CaCu3O4 in Pm-3n was studied in DFT (PBEsol), where its electronic DOS in a window of about ±0.4 eV centered on the Fermi energy equals 0.400 states/eV per atom.

Within EV93, WHfS2Te2 in P-3m1 is found to have an electronic DOS in a window of about ±0.4 eV centered on the Fermi energy of 0.464 states/eV per atom.

Within DFT (PBEsol), Ti6C3S2 in C2/m (under biaxial strain of +1% in the (100) plane) is found to have an electronic DOS in a window of about ±0.4 eV centered on the Fermi energy of 0.507 states/eV per atom, a strain energy per atom of 2.266 meV atom⁻¹ and a mean biaxial stress (tension positive) of 2.801 GPa.

Mg3HfTi2Cu6 in Cmmm was studied in DFT (r2SCAN), where its electronic DOS in a window of about ±0.4 eV centered on the Fermi energy equals 0.550 states/eV per atom, its spin polarisation of the electronic states near the Fermi level equals 17.90 % and its largest single-site spin moment (m_max) equals 0.543 Bohr magnetons.

Zr2VCo2Cu in C2/m was studied in hybrid DFT (HSE06), where its electronic DOS in a window of about ±0.4 eV centered on the Fermi energy equals 0.699 states/eV per atom.

Within r2SCAN+rVV10, L10 PtFe (under biaxial strain of +0.8% in the (001) plane) (remark: not the ground state) is found to have an electronic DOS in a window of about ±0.4 eV centered on the Fermi energy of 0.876 states/eV per atom, a largest single-site spin moment (m_max) of 3.330 Bohr magnetons, a strain energy per atom of 1.405 meV atom⁻¹ and a mean biaxial stress (tension positive) of 2.065 GPa. Experiment gives PtFe (P4/mmm) an ordered moment of 2.8 μB (for Fe, by neutron diffraction, on a bulk sample).

WV2CN2 in I4/mmm was studied in DFT (PBEsol), where its electronic DOS in a window of about ±0.4 eV centered on the Fermi energy equals 0.783 states/eV per atom and its highest Gamma-point phonon wavenumber of the calculated cell equals 704.0 cm-1.

Zr3Nb5Si8 in Pm was studied in WC, where its electronic DOS in a window of about ±0.4 eV centered on the Fermi energy equals 0.497 states/eV per atom.

MgZnLa2In2 in Cmcm was studied in hybrid DFT (HSE06), where its electronic DOS in a window of about ±0.4 eV centered on the Fermi energy equals 0.746 states/eV per atom.

Ti2V2SSe7 in P3m1 was studied in rev-vdW-DF2, where its electronic DOS in a window of about ±0.4 eV centered on the Fermi energy equals 0.485 states/eV per atom, its spin polarisation of the electronic states near the Fermi level equals -15.38 % and its largest single-site spin moment (m_max) equals 0.913 Bohr magnetons.

Within DFT (r2SCAN), ScTiHf2Pd12 in I4/mmm (-1.5% uniaxial strain along [100], other dimensions held) is found to have an electronic DOS in a window of about ±0.4 eV centered on the Fermi energy of 0.147 states/eV per atom, a strain energy per atom of 3.788 meV atom⁻¹ and a uniaxial tensile stress (negative in compression) of -5.245 GPa.

OsGaO4 in P2_1/c (under biaxial strain of +0.5% in the (100) plane) was studied in DFT (PBEsol), where its electronic DOS in a window of about ±0.4 eV centered on the Fermi energy equals 0.561 states/eV per atom, its strain energy per atom equals 0.609 meV atom⁻¹ and its mean biaxial stress (tension positive) equals 2.045 GPa.